{"compound": "Pt4Ni4Ge3Si5", "space_group": "Pm", "system": "+3.6% uniaxial strain along [010]", "method": "PET-OMat-S (machine-learned potential)", "V/N [Å^3/atom]": 14}
{"compound": "Pb2ScTaS6", "space_group": "Pmna", "method": "HSEsol", "remark": "doubtful: it includes the strain energy of another functional's geometry", "E − E(C2/m ordering) [meV/atom]": 21.10}
{"compound": "Ba₂LaRuO₆", "space_group": "P1̄", "method": "LAK", "V/N [Å^3/atom]": 16, "measured": "volume 15.59 Å³/atom (diffraction)"}
{"compound": "CaZnFe₄O₈", "space_group": "R3m", "system": "-3% uniaxial deformation along [11̄00]", "method": "PBE", "remark": "doubtful: the cells may differ in a second way, such as a distortion that only some of them made, so their differences needn't come from the stated change", "mean NN distance [Å]": 1.955, "distance from iron to the closest atom in its first coordination shell [Å]": 1.904, "longest Fe bond length in the first coordination shell [Å]": 2.294, "mean transverse strain ε_trans [%]": 1.125}
{"compound": "CoPt₂Ni", "space_group": "Pmmm", "system": "biaxially strained by -3% in the (001) plane", "method": "AM05", "net magnetization [μB per atom]": 0.7}
{"compound": "ordered Hf₀.₅Ti₀.₅N", "space_group": "Pmmn", "system": "[010]–[001] shear strain: +1.2%", "method": "PBE", "DOS(EF) [states/eV per atom]": 0.303, "strain energy Es [meV/atom]": 0.417, "shear stress [GPa]": 1.049}
{"compound": "CeSn₃", "space_group": "Pm3̄m", "method": "r2SCAN", "density of states within about 0.2 eV of the Fermi energy [states/eV per atom]": 1.277, "VRH shear modulus G [GPa]": 34.43, "Young's modulus E in the Hill approximation [GPa]": 88.33, "c11 [GPa]": 102.2, "c12 [GPa]": 50.59, "c44 [GPa]": 41.73, "measured": "Young's modulus 69 GPa (nanoindentation), C11 81 GPa"}
{"compound": "NiW₂", "space_group": "Fm3̄m", "method": "r2SCAN", "enthalpy of formation [eV per atom]": 0.9}
{"compound": "Sc₂TaNbO₈", "space_group": "P2", "system": "+1.2% uniaxial deformation along [100]", "method": "PBEsol", "computed energy gap [eV]": 3.7}
{"compound": "LuScTa₂O₈", "space_group": "C2", "system": "-3% biaxial (001) strain at constant perpendicular cell length", "method": "PBE", "mean NN distance [Å]": 1.946, "distance from oxygen to the closest atom in its first coordination shell [Å]": 1.862, "longest O bond length in the first coordination shell [Å]": 1.962}
{"compound": "Fe₂Ni", "space_group": "I4/mmm", "system": "biaxially strained by +0.8% in the (001) plane", "method": "PBE", "net magnetization [μB per atom]": 1.9}
{"compound": "CdZnTe2", "space_group": "P3m1", "system": "at 1.5 GPa", "method": "PBEsol", "V/N [Å^3/atom]": 30}
{"compound": "TiVGe₂Si₂", "space_group": "F222", "system": "+1.6% axial strain along [100] at fixed cross-section", "method": "PBE", "density of states within about 0.2 eV of the Fermi energy [states/eV per atom]": 0.380, "strain energy Es [meV/atom]": 3.244, "σ_uniaxial (tensile > 0) [GPa]": 4.357}
{"compound": "GaAlAsBi", "space_group": "Pmm2", "system": "+1% uniaxial strain along [001]", "method": "PBEsol+D3(BJ)", "computed energy gap [eV]": 0.0}
{"compound": "CrNiCl₃Br₃", "space_group": "R3", "method": "MACE-MPA-0 (machine-learned potential)", "remark": "doubtful: it includes the strain energy of another functional's geometry", "enthalpy of formation [eV per atom]": -0.8}
{"compound": "CdS", "space_group": "F4̄3m", "system": "at the lattice parameters of CdSe", "method": "r2SCAN", "remark": "without LO-TO splitting", "ω_max(Γ) [cm⁻¹]": 176, "measured": "CdS (F-43m): highest zone-centre phonon 246 cm⁻¹ (film, 4.1 nm, 100 K, in situ resonant Raman)"}